First-principles data

ZnO (F-43m) by PBE → bulk elastic modulus 127 GPa [experiment: ZnO (4-coordinated): bulk modulus = 142.6 GPa]
MgH4ZnO4 (P2/m) by PBE+D3(BJ) → bulk elastic modulus 59 GPa
LiBaBi (P-6m2) by PBE → bulk elastic modulus 26 GPa
CaMg2Bi2 (P-3m1) by WC → bulk elastic modulus 39 GPa [experiment: bulk modulus = 36 GPa (resonant ultrasound spectroscopy)]
antiperovskite La3AlN (Pm-3m) by PBE → bulk elastic modulus 67 GPa
Sc2O3 (R-3c) by PET-MAD-S 1.6 (machine-learned potential) → bulk elastic modulus 181 GPa [experiment: Sc2O3 (Ia-3): bulk modulus = 154 GPa]
Be12Ni (I4/mmm) by PET-OMat-S (machine-learned potential) → bulk elastic modulus 119 GPa
In2PAs (Pmn21) by PBEsol → bulk elastic modulus 60 GPa
Cd2Zn3S3Se2 (R3m) by WC → bulk elastic modulus 60 GPa
face-centered cubic Ti by PBE → bulk elastic modulus 107 GPa [experiment: Ti (P63/mmc): bulk modulus = 107.7 GPa (293 K)]
ZrSn3S8 (P-3m1), using the ZrSn3Se8 cell parameters by rVV10 → bulk elastic modulus 13 GPa
Zn2GeSiN4 (Pc) by PET-OMat-S (machine-learned potential) → bulk elastic modulus 174 GPa